Computed values

DFT-r2SCAN predicts that Cd4 S2 Sn1 Te3 [R3m, rhombohedral] has a conduction-band effective mass of 0.20 m_0. DFT-PBEsol gives AlSnCu [Ima2] a compression modulus of 91 GPa. DFT-PBEsol predicts that BaCu2SiS4 [I-42m] has an elastic-constant Debye temperature T$_{D}$ of 260.2 K. DFT-HSE06 predicts that Co1 Ir3 Sb4 Se4 [R3, rhombohedral] has a formation energy of -0.56 eV atom⁻¹. r2SCAN+D3(BJ) gives tetragonal yttrium orthoniobate (+0.75% axial strain in the [001] direction) an elastic strain energy of 0.420 meV atom⁻¹ and a uniaxial stress (tension positive) of 1.457 GPa. DFT-r2SCAN predicts that Ge1 Si2 [P$\bar{3}$m1, trigonal] (+0.5% isotropic strain within the (0001) plane) has an ε$_{⊥}$ (normal to the (0001) plane) of -0.174 %. DFT-PBEsol gives TiAu2 [I4/mmm] (+2.4% uniaxial strain along [100]) a density of states N(E) averaged over approximately E$_{F}$ ± 0.2 eV of 0.585 states/eV per atom, an average electron speed at the Fermi level of 2.154 10⁵ m/s, a spin polarization P close to the Fermi level of 26.09 %, a highest spin moment of any atom of 0.250 μ_B, an elastic strain energy of -0.738 meV atom⁻¹ and a uniaxial stress (tension positive) of -0.357 GPa. DFT (LDA) gives P4 Pb3 [P$\bar{4}$3m, cubic] a density of states N(E) averaged over approximately E$_{F}$ ± 0.2 eV of 0.747 states/eV per atom. DFT-PBEsol predicts that strontium superoxide [C2/c, monoclinic] has a transverse sound velocity v$_{t}$ of the polycrystalline aggregate of 2.322 km/s and an elastic-constant Debye temperature T$_{D}$ of 338.2 K. DFT-PBEsol predicts that Mo1 Si1 Ta1 [P$\bar{6}$2m, hexagonal] has a bulk resistivity at room temperature of 56.3 μΩ cm. PET-OMat-S (machine-learned potential) gives Ti4Co3Cu [Pmmm] (+4.5% shear strain between [100] and [010]) a lowest zone-center optical phonon frequency (negative if imaginary) of -33.35 cm⁻¹. DFT-PBEsol predicts that Ag3 Al2 La2 Ni1 [P3m1, trigonal] has a bulk resistivity at room temperature of 43.4 μΩ cm. PET-MAD-S 1.6 (machine-learned potential) gives Ag2 Cu1 Sb1 Se4 [I$\bar{4}$2m, tetragonal] a formation energy of -0.15 eV atom⁻¹. HISS gives YTaAl4 [F-43m] a calculated bandgap of 0.00 eV. As measured, unstrained TeO2 (P41212) has a refractive index of 2.26 (at 633 nm). As measured, unstrained TeO2 (alpha, tetragonal paratellurite, P41212) has an electronic permittivity of 5.38 (single crystal, along c, 300 K, FT-IR reflectance). DFT-PBEsol predicts that α-tellurium(IV) oxide (+2.4% axial strain in the [100] direction) has a lowest zone-center optical phonon frequency (negative if imaginary) of 65.21 cm⁻¹, an average ε$_{∞}$ of 5.999 and a n$_{avg}$ (long-wavelength limit, mean over directions) of 2.449. MACE-MPA-0 (machine-learned potential) gives Cd2 Ga1 Na1 O4 [I$\bar{4}$2m, tetragonal] a single-crystal elastic constant C44 of 42.51 GPa, a Poisson's ratio (Voigt–Reuss–Hill average) of 0.360, a polycrystalline longitudinal elastic wave velocity v$_{l}$ of 4.597 km/s, a transverse sound velocity v$_{t}$ of the polycrystalline aggregate of 2.152 km/s and an elastic-constant Debye temperature T$_{D}$ of 290.7 K. DFT-r2SCAN predicts that Ge1 S2 Se6 Sn3 [P3m1, trigonal] has a conduction-band effective mass of 0.48 m_0. DFT-PBEsol predicts that C3 Ti1 W2 [Cm, monoclinic] has a λ$_{e}$-ph of 0.585 and an electronic MFP λ$_{e}$ (T = 300 K) of 3.202 nm. HSE06+D3 gives Sc2Cl2IBr3 [P1] an average nearest-neighbor distance around Br (CN = 2) of 2.653 Å. SevenNet-l3i5 (machine-learned potential) predicts that Ca1 H1 P1 Zn1 [R$\bar{3}$m, rhombohedral] has a compression modulus of 60 GPa. HSEsol+SOC gives Ba2 In1 Sr1 [P4mm, tetragonal] a volume per atom of 47.8 Å³/atom. RPA@PBEsol predicts that Mn2NiSn [F-43m] (remark: not the ground state; doubtful: it includes the strain energy of another functional's geometry) has a formation energy of 0.01 eV atom⁻¹. DFT-HSE06 predicts that magnesium boronitride [P4/mmm, tetragonal] has a calculated bandgap of 1.21 eV. RS-DDH gives HfZr2SnO8 [P-42m] a calculated minimum vertical band gap of 5.977 eV.